Compound, Symmetry, System, experimental value, Theory, Remark, Magnetic moment per atom [Bohr magnetons per atom]
CsMnFeCl6, P-31c, -, -, HSE12s, not the ground state, 1.1
lanthanum nickel oxide (LaNi7O12), Im-3, -, -, PBEsol, -, 0.2
Cr2Ru3Ga intermetallic, P4/mmm, -, -, PBEsol, -, 0.5
MnW5, Cmmm, spins alternating (010) planes, -, r2SCAN, -, 0.0
RuCo2NiGe2, P3m1, on the lattice of RuCo2NiSi2, -, HSE03, -, 0.6
manganese platinum sulfide (MnPtS4), C2/m, -, -, HSE06, -, 0.5
Mn3FeSn2F12, C2, -, -, LDA+U, -, 1.1
PuGa intermetallic, I4/mmm, +0.75% uniaxial strain along [110], -, PBEsol, -, 2.7
IrAlCoCu intermetallic, P3m1, -, -, revTPSS, -, 0.3
Ru2Rh2Co intermetallic, R3m, -, -, BEEF-vdW, -, 0.4
BaNi3O4, Cmmm, -, -, HSE06, not the ground state, 0.2
Fe4Co8SiGe3, Pm-3m, -, -, r2SCAN, -, 1.5
FeGaO3, P63/mmc, -, "FeGaO3 (orthorhombic Pc2_1n, Pna21): saturation moment per atom 0.09 μB (ceramic, 5 K, vibrating sample magnetometry)", SCAN+rVV10, -, 1.0
MnPd2Ga intermetallic, Fm-3m, -, -, OFR2, -, 1.1
magnesium iron oxide (MgFe2O3), C2/m, -, -, PBEsol, -, 1.3
magnesium vanadium oxide (MgV2O4), I4_1/amd, at 5 GPa, -, BLYP, -, 0.0
VPd3, Pm-3m, -0.5% biaxial strain in the (001) plane, -, AM05, -, 0.3
CsTiSe2, C2/c, -3% biaxial strain in the (100) plane, -, PBEsol, -, 0.2
Co2InAg3Al4, Amm2, -, -, r2SCAN+rVV10, -, 0.1
PuAl3 intermetallic, R-3m, +3.6% uniaxial strain along [11-20], -, HSE06, not the ground state, 1.3
CaCrRh2 intermetallic, P4/mmm, at 3 GPa, -, HSE06, -, 0.7
strontium manganese zinc arsenide (SrMnZnAs), P4/nmm, -, -, HSE06, -, 1.2
manganese iron germanide (MnFe6Ge), P-6m2, "+3.6% uniaxial strain along [11-20], other dimensions held", -, PBEsol, doubtful, 0.9
Gd2InO2, I4/mmm, -, -, MVS, -, 2.7
SmSF, P4/nmm, at 4 GPa, -, r2SCAN, -, 1.7
ruthenium chromium antimonide (RuCrSb2), Pmc2_1, spins up-down-up-down, -, r2SCAN, -, 0.0
manganese ruthenium gold antimonide (Mn2RuAuSb2), P-4m2, +1% uniaxial strain along [110], -, LDA, -, 1.2
ReRu2Sb, Fm-3m, on the lattice of MnRu2Sb, -, LDA, -, 0.1
Fe2Co2Ga, R-3m, -, -, HSE03, -, 1.8
FeNi intermetallic, P4/mmm, on the lattice of FePt, "unstrained Fe0.5Ni0.5 (alloy, Fm-3m): saturation moment per atom 1.56 μB (single crystal, 300 K, disordered, volume magnetization)", PBEsol+SOC, -, 1.8
CoPt2Fe intermetallic, P4/mmm, -, -, r2SCAN, -, 1.5
ZrCrSi4C6, Pmm2, -2% uniaxial strain along [001], -, PBEsol, -, 0.1